Computed values

At the PET-OMAD-S (machine-learned potential) level, cubic intermetallic LiCu3 (space group Pm-3m) shows a shear modulus (Hill average) of 41.52 GPa, a Young's modulus (Hill average) of 110.1 GPa, a highest zone-centre vibration of the computed cell of 427.9 cm⁻¹, an energy of mixing from Li and Cu in the Fm-3m structure of -3.289 meV/atom, a Poisson's ratio (Hill average) of 0.326 and a longitudinal speed of sound in a polycrystal of 4.730 km/s.
At the DFT (PBEsol) level, hexagonal TaB2 shows a shear modulus (Hill average) of 216.7 GPa, a Young's modulus (Hill average) of 530.2 GPa, an elastic constant C11 of 633.4 GPa, an elastic constant C12 of 142.9 GPa, an elastic constant C13 of 213.0 GPa and an elastic constant C33 of 478.9 GPa. Measurements on it find a shear modulus of 228 GPa (powder) and a Young's modulus of 551 GPa.
At the DFT (PBEsol) level, cubic K4ClF3 (space group Pm-3m) shows a shear modulus (Hill average) of 14.55 GPa, a Young's modulus (Hill average) of 36.91 GPa, a highest zone-centre vibration of the computed cell of 281.9 cm⁻¹, an energy of mixing from KCl and KF in the Fm-3m structure of 97.44 meV/atom, a Poisson's ratio (Hill average) of 0.268 and a longitudinal speed of sound in a polycrystal of 4.457 km/s.
According to PET-OMAD-S (machine-learned potential), CsCl-type YAu has a shear modulus (Hill average) of 34.43 GPa, a Young's modulus (Hill average) of 91.51 GPa, a highest zone-centre vibration of the computed cell of 142.5 cm⁻¹, a Poisson's ratio (Hill average) of 0.329, a longitudinal speed of sound in a polycrystal of 3.563 km/s and a transverse speed of sound in a polycrystal of 1.799 km/s.
According to PET-OMAD-S (machine-learned potential), cubic sodium germanide NaGe3 (space group Pm-3m) has a shear modulus (Hill average) of 19.81 GPa, a Young's modulus (Hill average) of 52.78 GPa, an elastic constant C11 of 76.07 GPa, an elastic constant C12 of 40.64 GPa, an elastic constant C44 of 21.34 GPa and a Poisson's ratio (Hill average) of 0.332.
At the DFT (PBE) level, zinc blende BAs shows a shear modulus (Hill average) of 125.1 GPa, a Young's modulus (Hill average) of 285.2 GPa, an elastic constant C11 of 266.7 GPa, an elastic constant C12 of 64.47 GPa and an elastic constant C44 of 144.3 GPa. As measured, it has a shear modulus of 128 GPa (zincblende, single crystal, averaged), a Young's modulus of 388 GPa (cubic, single crystal), a C11 of 285 GPa (cubic, single crystal, 298 K), a C12 of 79.5 GPa (cubic, single crystal, 298 K) and a C44 of 149 GPa (cubic, single crystal, 298 K).
According to PET-OMAD-S (machine-learned potential), fluorite-type LuH2 (space group Fm-3m) has a shear modulus (Hill average) of 98.32 GPa, a Young's modulus (Hill average) of 226.8 GPa, an elastic constant C11 of 236.2 GPa, an elastic constant C12 of 45.38 GPa, an elastic constant C44 of 100.3 GPa and a Poisson's ratio (Hill average) of 0.153.
At the PET-OMAD-S (machine-learned potential) level, Mg2AgAu (space group P4/mmm) shows a shear modulus (Hill average) of 30.29 GPa, a Young's modulus (Hill average) of 80.29 GPa, a highest zone-centre vibration of the computed cell of 265.7 cm⁻¹, a Poisson's ratio (Hill average) of 0.326, a longitudinal speed of sound in a polycrystal of 3.727 km/s and a transverse speed of sound in a polycrystal of 1.895 km/s.
According to PET-MAD-S 1.6 (machine-learned potential), rock-salt ZrC (space group Fm-3m) has a shear modulus (Hill average) of 155.4 GPa, a Young's modulus (Hill average) of 374.0 GPa, an elastic constant C11 of 450.6 GPa, an elastic constant C12 of 90.10 GPa, an elastic constant C44 of 140.7 GPa and a Poisson's ratio (Hill average) of 0.203. Experiment gives it a shear modulus of 170 GPa (cubic, 293 K, polycrystal average from single-crystal data), a Young's modulus of 410 GPa (cubic), a C11 of 472 GPa (single crystal, 298 K, carbon-deficient, ZrC0.89 to ZrC0.94), a C12 of 98.7 GPa (single crystal, 298 K, carbon-deficient, ZrC0.89 to ZrC0.94), a C44 of 159.3 GPa (rock salt, single crystal) and a Poisson's ratio of 0.2 (face-centred cubic).
At the DFT (PBEsol) level, In2GaAs3 (space group I-4m2) shows a shear modulus (Hill average) of 30.04 GPa, a Young's modulus (Hill average) of 77.10 GPa, an elastic constant C11 of 104.3 GPa, an elastic constant C12 of 26.80 GPa, an elastic constant C13 of 45.95 GPa and an elastic constant C33 of 87.37 GPa.
According to PET-OMAD-S (machine-learned potential), cubic intermetallic Sc4Ag3Rh (space group Im-3m) has a shear modulus (Hill average) of 37.83 GPa, a Young's modulus (Hill average) of 100.7 GPa, a highest zone-centre vibration of the computed cell of 243.8 cm⁻¹, an energy of mixing from ScRh and ScAg in the Pm-3m structure of 32.75 meV/atom, a Poisson's ratio (Hill average) of 0.331 and a longitudinal speed of sound in a polycrystal of 4.676 km/s.
According to r2SCAN meta-GGA, vacancy-ordered double perovskite Rb2PtCl6 has a shear modulus (Hill average) of 9.11 GPa, a Young's modulus (Hill average) of 22.96 GPa, an elastic constant C11 of 25.22 GPa, an elastic constant C12 of 11.24 GPa and an elastic constant C44 of 10.88 GPa.